DFT results

TaWCN (space group P31m) by PET-OMAD-S (machine-learned potential) (remark: without LO-TO splitting) → highest zone-center phonon frequency 712 cm-1
ordered Sn<sub>0.125</sub>Si<sub>0.875</sub>C (space group R3m) by PET-OMat-S+D3(BJ) (machine-learned potential) (remark: without LO-TO splitting) → highest zone-center phonon frequency 934 cm-1
rutile titanium dioxide, -0.5% biaxial strain parallel to (001) by PBEsol (remark: without LO-TO splitting) → highest zone-center phonon frequency 805 cm-1; vs experiment: unstrained TiO2 (rutile, P42/mnm): highest zone-centre phonon = 826 cm⁻¹ (B2g, highest Raman-active mode)
AuIn (space group P4/mmm) by PBEsol (remark: without LO-TO splitting) → highest zone-center phonon frequency 96 cm-1
AlGaMgO<sub>4</sub> (space group R3m) by PBEsol (remark: without LO-TO splitting) → highest zone-center phonon frequency 706 cm-1
GaInN2 (space group R-3m) by PBEsol (remark: without LO-TO splitting) → highest zone-center phonon frequency 562 cm-1
alpha-SnO (space group P4/nmm), +3.6% biaxial strain in the (001) plane by r²SCAN+rVV10 (remark: without LO-TO splitting) → highest zone-center phonon frequency 415 cm-1
chalcopyrite AgGaSe2 (space group I-42d) by CHGNet 0.3.0 (machine-learned potential) (remark: without LO-TO splitting) → highest zone-center phonon frequency 166 cm-1; vs experiment: highest zone-centre phonon = 252.1 cm⁻¹ (polarised infrared spectroscopy)
titanium nitride, -1% uniaxial deformation along [001] by GFN1-xTB (tight binding) (remark: without LO-TO splitting) → highest zone-center phonon frequency 309 cm-1
YScInN<sub>3</sub> (space group I4mm), -2% biaxial strain parallel to (100) by r²SCAN (remark: without LO-TO splitting) → highest zone-center phonon frequency 628 cm-1
anti-CdI2-type tantalum hemicarbide, (0001) biaxial strain, ε<sub>∥</sub> = +2%, ε<sub>⊥</sub> = 0 by PBE (remark: without LO-TO splitting) → highest zone-center phonon frequency 612 cm-1
SrCaCo<sub>4</sub>As<sub>4</sub> (space group C2/m) by SevenNet-0 (machine-learned potential) (remark: without LO-TO splitting) → highest zone-center phonon frequency 273 cm-1